Ag2CdGeSe2Te2 [Fmm2] was studied in HSE06, where its theoretical smallest direct gap equals 0.444 eV.
Ag4RhCu [I422] was studied in AM05, where its theoretical band gap equals 0.00 eV.
RhCu7 [P4/mmm] was studied in PBEsol, where its bulk modulus equals 181 GPa.
As measured, VIr3 (Pm-3m) has a volume of 13.83 Å³/atom (diffraction). VIr3 [Pm-3m] was studied in r²SCAN, where its volume equals 13.8 Å³/atom.
Within HSE12, MgCuZn2 [I4/mmm] is found to have a density of states within about 0.2 eV of the Fermi level of 0.196 states/eV per atom and a mean Fermi velocity of 13.34 10⁵ m/s.
Within r2SCAN+D4, Cs2AlCl5 [I4mm] is found to have a theoretical band gap of 4.93 eV.
TiV3O6 [R3] was studied in PBEsol (remark: doubtful), where its elastic constant C44 equals 123.5 GPa, its Poisson's ratio (Hill average) equals 0.333, its longitudinal speed of sound in a polycrystal equals 8.437 km/s, its transverse speed of sound in a polycrystal equals 4.220 km/s and its elastic Debye temperature equals 663.2 K.
YCuAl5 [P4/mmm] was studied in r²SCAN, where its density of states within about 0.2 eV of the Fermi level equals 0.302 states/eV per atom.
Y2Sc2AlN5 [Immm] was studied in HLE16 (remark: doubtful), where its mean electron mass equals 0.39 m_e.
Within PBEsol, SrAuSi [P63/mmc] is found to have an elastic constant C33 of 82.61 GPa, an elastic constant C44 of 30.22 GPa, a Poisson's ratio (Hill average) of 0.294, a longitudinal speed of sound in a polycrystal of 3.957 km/s, a transverse speed of sound in a polycrystal of 2.138 km/s and an elastic Debye temperature of 246.3 K.
Within HSE06, SrZnGaN [P4/nmm] (remark: doubtful) is found to have a density of states within about 0.2 eV of the Fermi level of 0.212 states/eV per atom.
When unstrained CaGe2O5 (P-1) is measured, the volume is 11.35 Å³/atom (diffraction). Within HSE06, triclinic CaGe2O5 ((100) in-plane biaxial strain of -2%) is found to have a volume of 11.1 Å³/atom.
Within MACE-MPA-0 (machine-learned potential), BaCaAu4Si4 [Cmmm] is found to have a volume of 20.7 Å³/atom.
As measured, InP (F-43m) has a formation enthalpy of -88.7 kJ/mol, or -0.46 eV/atom (298 K). rock-salt InP was studied in PBEsol, where its energy of formation equals -0.03 eV/atom.
MgZn5Te6 [P-31m] was studied in PBEsol, where its bulk modulus equals 60 GPa.
La2GaAl2Ge [P-6m2] was studied in HSE06 (remark: doubtful: it includes the strain energy of another functional's geometry), where its energy of formation equals -0.77 eV/atom.